First-principles data

According to PET-OMat-S (machine-learned potential), monoclinic AuK$_{2}$Rb$_{2}$Br$_{2}$Cl (#10) has a cell volume per atom of 39.8 A^3/atom.
At the r2SCAN-L level, tetragonal AuAgPt$_{6}$ (#123) (biaxially strained by -1.5% in the (001) plane) shows a cell volume per atom of 16.0 A^3/atom.
At the r2SCAN level, tetragonal Pd$_{6}$InTe (#123) shows a cell volume per atom of 16.3 A^3/atom.
At the PBEsol level, Rb2PdSSe (C2/m) (C2/m order with 50% unlike pairs) shows a cell volume per atom of 27.1 A^3/atom.
According to HSE06, trigonal Sr$_{2}$CN$_{2}$H$_{2}$ (#164) has a cell volume per atom of 17.0 A^3/atom.
According to PET-OMat-S (machine-learned potential), Nb5VRhNi (Pmm2) has a cell volume per atom of 16.4 A^3/atom.
According to MACE-MPA-0 (machine-learned potential), monoclinic Y$_{2}$Ba$_{2}$O$_{5}$ (#12) has a cell volume per atom of 18.0 A^3/atom.
According to SevenNet-l3i5 (machine-learned potential), Ir6SnGe (I-42m) has a cell volume per atom of 15.3 A^3/atom.
According to PBEsol, FeV2S4 (C2/m) has a cell volume per atom of 13.6 A^3/atom.
According to r2SCAN, Ag2SnWO6 (R3) has a cell volume per atom of 13.7 A^3/atom.
According to PBEsol, monoclinic Cd$_{5}$Mg$_{2}$STe$_{6}$ (#8) has a cell volume per atom of 32.1 A^3/atom.
According to PET-OMAD-S (machine-learned potential), tetragonal Ir$_{5}$Rh$_{3}$ (#119) has a cell volume per atom of 13.8 A^3/atom.
At the PBEsol level, orthorhombic CdPbSn$_{2}$S$_{4}$ (#65) shows a cell volume per atom of 23.0 A^3/atom.
According to r2SCAN, trigonal AgPt$_{2}$Mg$_{6}$ (#164) has a cell volume per atom of 17.6 A^3/atom.
According to PET-MAD-S 1.6+D3(BJ) (machine-learned potential), MoF6 (P-31m) (at 0.5 GPa) has a cell volume per atom of 13.2 A^3/atom. When MoF6 (Pnma) at ambient pressure is measured, the volume is 14.16 Å³/atom (diffraction).
According to rVV10, rocksalt TaC has a cell volume per atom of 11.5 A^3/atom. Measurements on it find a volume of 11.04 Å³/atom (diffraction).
According to PBEsol, cubic SnSc$_{3}$ (#221) has a cell volume per atom of 21.9 A^3/atom.
At the PET-OMat-S (machine-learned potential) level, orthorhombic SnPdCuAg (#47) shows a cell volume per atom of 16.7 A^3/atom.
At the PBEsol level, tetragonal Au$_{3}$Ta$_{2}$ (#139) shows a cell volume per atom of 17.0 A^3/atom.
According to PET-OMat-S (machine-learned potential), Mg2Pt9Ru (P4/mmm) has a cell volume per atom of 15.4 A^3/atom.
According to r2SCAN, trigonal Pd$_{2}$CeCaAs$_{2}$ (#164) has a cell volume per atom of 20.9 A^3/atom.
According to r2SCAN, cubic RuScK$_{2}$O$_{6}$ (#225) has a cell volume per atom of 12.6 A^3/atom.
At the LDA level, orthorhombic CH$_{3}$Cl (#36) (under 1.5 GPa pressure) shows a cell volume per atom of 9.2 A^3/atom.
According to rVV10, monoclinic C$_{4}$H$_{4}$N$_{6}$O$_{5}$ (#14) has a cell volume per atom of 9.6 A^3/atom. When it is measured, the volume is 9.84 Å³/atom (294 K, diffraction).
According to MACE-MPA-0 (machine-learned potential), orthorhombic Hg$_{3}$Pt$_{3}$La$_{2}$ (#38) has a cell volume per atom of 23.7 A^3/atom.
According to r2SCAN, orthorhombic Ga$_{6}$Ta$_{5}$ (#65) (under 10 GPa pressure) has a cell volume per atom of 15.3 A^3/atom.
At the PBEsol level, tetragonal GaPt$_{6}$Mg (#123) shows a cell volume per atom of 14.8 A^3/atom.
According to MS0, MAX-phase GaMo$_{2}$C (-2.4% [0001] uniaxial strain) has a cell volume per atom of 13.1 A^3/atom.
At the PBEsol level, hexagonal Ni$_{7}$V (#187) shows a cell volume per atom of 10.6 A^3/atom.
At the MACE-MPA-0 (machine-learned potential) level, cubic RuNb$_{7}$ (#229) (+3% [001] uniaxial strain) shows a cell volume per atom of 17.7 A^3/atom.
At the PET-OMat-S (machine-learned potential) level, monoclinic Pb$_{2}$Au$_{2}$Ba (#11) shows a cell volume per atom of 29.5 A^3/atom.
At the HSE06 level, tetragonal Ga$_{2}$Rh$_{2}$La (#129) shows a cell volume per atom of 18.8 A^3/atom.